YSeF (P21/m), P substituting for Se (site 4 of 4), 1 in 16 by hybrid DFT (HSE06) (remark: doubtful: the run may have ended in a false, metastable or unconverged electronic or spin state) -> calculated largest gap near EF 2.331 eV, calculated E_gap (HOMO-LUMO) 0.000 eV
Pt3S2Se6V, Rh(Pt) (site 3 of 3) in a sheet, 11.1% Rh substitution by DFT (r2SCAN) -> calculated largest gap near EF 0.246 eV, calculated E_gap (HOMO-LUMO) 0.167 eV
nickel orthosilicate spinel, Sc(Ni), 1 of 16 replaced by r2SCAN+rVV10 -> calculated largest gap near EF 2.275 eV, calculated E_gap (HOMO-LUMO) 0.000 eV
GaOPS3 (P1) by hybrid DFT (HSE06) -> calculated largest gap near EF 4.178 eV, calculated E_gap (HOMO-LUMO) 4.178 eV
enargite-type copper thiophosphate, Bi(P), 1 of 4 replaced by HSEsol -> calculated largest gap near EF 1.365 eV, calculated E_gap (HOMO-LUMO) 0.576 eV
ordered In0.5Ga0.5S0.5Se0.5 (R3m) by MVS -> calculated largest gap near EF 1.753 eV, calculated E_gap (HOMO-LUMO) 1.753 eV
In3Ga4AlN8 (Pm) by HSEsol -> calculated largest gap near EF 1.877 eV, calculated E_gap (HOMO-LUMO) 1.877 eV
ordered Mg0.375Zn0.625S0.625Se0.375 (P3m1), Zn(Mg)^{0} (site 3 of 3), simulation box of 48 atoms by hybrid DFT (HSE06) -> calculated largest gap near EF 2.623 eV, calculated E_gap (HOMO-LUMO) 2.623 eV
alpha-LiNbO6W, Nb(W)^{0}, simulation box of 36 atoms by hybrid DFT (HSE06) -> calculated largest gap near EF 3.660 eV, calculated E_gap (HOMO-LUMO) 0.000 eV
AcN4PZn2 (I-42m), P(Zn)^{0}, simulation box of 32 atoms by hybrid DFT (HSE06) -> calculated largest gap near EF 1.442 eV, calculated E_gap (HOMO-LUMO) 1.442 eV, total magnetization of the cell 1 Bohr magnetons, maximum local spin moment 0.267 Bohr magnetons
Tl2Pt2O7 (Fd-3m), Ge substituting for Tl, 1 in 8 by hybrid DFT (HSE06) -> calculated largest gap near EF 1.555 eV, calculated E_gap (HOMO-LUMO) 0.000 eV
CdCu2S2Se2Si (C2), Zn(Cd), 1 of 4 replaced by DFT-PBEsol -> calculated largest gap near EF 0.697 eV, calculated E_gap (HOMO-LUMO) 0.697 eV
CaGa2N4Si (I-42m), V(Si)^{0}, simulation box of 32 atoms by DSH -> calculated largest gap near EF 2.151 eV, calculated E_gap (HOMO-LUMO) 2.151 eV, total magnetization of the cell 4 Bohr magnetons, maximum local spin moment 0.742 Bohr magnetons
Br2Li4O (I4/mmm), Mg(Li) (10-fold site), 1 of 36 replaced by DD-RSH-CAM -> calculated largest gap near EF 5.427 eV, calculated E_gap (HOMO-LUMO) 1.467 eV, total magnetization of the cell 1 Bohr magnetons, maximum local spin moment 0.068 Bohr magnetons
orthorhombic MgGeN2 (Pna21), Se substituting for Mg, 1 in 8 by DFT-PBEsol -> calculated largest gap near EF 1.555 eV, calculated E_gap (HOMO-LUMO) 1.555 eV [measured: MgGeN2 (Pna21): band gap = 4.28 eV (film, optical transmittance)]
ordered Cd0.25Hg0.5Zn0.25S (I-42m), Cl(S), 1 of 16 replaced by hybrid DFT (HSE06) -> calculated largest gap near EF 1.283 eV, calculated E_gap (HOMO-LUMO) 0.000 eV
AgAsCaO4 (Cmcm) by DFT (r2SCAN) -> calculated largest gap near EF 1.912 eV, calculated E_gap (HOMO-LUMO) 1.912 eV
AlAs6B3Ga2 (P1), P(As) (site 5 of 6), 1 of 24 replaced by DFT (LDA) -> calculated largest gap near EF 0.471 eV, calculated E_gap (HOMO-LUMO) 0.471 eV
AgCNO (Cmcm) by MN15 -> calculated largest gap near EF 5.142 eV, calculated E_gap (HOMO-LUMO) 5.142 eV [measured: optical gap = 4.0 eV (optical)]
strontium stannate (SrSnO3) (C222_1), F(O) (site 1 of 4), 1 of 24 replaced by DFT-PBEsol -> calculated largest gap near EF 1.603 eV, calculated E_gap (HOMO-LUMO) 0.000 eV [measured: undoped SrSnO3 (perovskite, Pnma): optical gap = 4.06 eV]
hexagonal perovskite Ba5O15Ta4, Sn(Ta) (3-fold site), 1 of 4 replaced by hybrid DFT (HSE06) -> calculated largest gap near EF 2.833 eV, calculated E_gap (HOMO-LUMO) 0.000 eV, total magnetization of the cell 1 Bohr magnetons, maximum local spin moment 0.315 Bohr magnetons [measured: undoped Ba5O15Ta4 (hexagonal layered perovskite, P-3m1): optical gap = 3.97 eV (powder, 298 K, UV-vis diffuse reflectance)]
Cu3Mo2O9 (P-1), W(Mo) (site 2 of 2), 1 of 4 replaced by hybrid DFT (HSE06) -> calculated largest gap near EF 3.258 eV, calculated E_gap (HOMO-LUMO) 3.258 eV, maximum local spin moment 0.766 Bohr magnetons
ordered Sc0.5In0.375Al0.125N (Pm) by hybrid DFT (HSE06) -> calculated largest gap near EF 2.280 eV, calculated E_gap (HOMO-LUMO) 2.280 eV
Fr2NbSeBr5 (I4mm), neutral Br-on-Nb antisite, 36-atom cell by DFT-PBEsol (remark: doubtful) -> calculated largest gap near EF 0.657 eV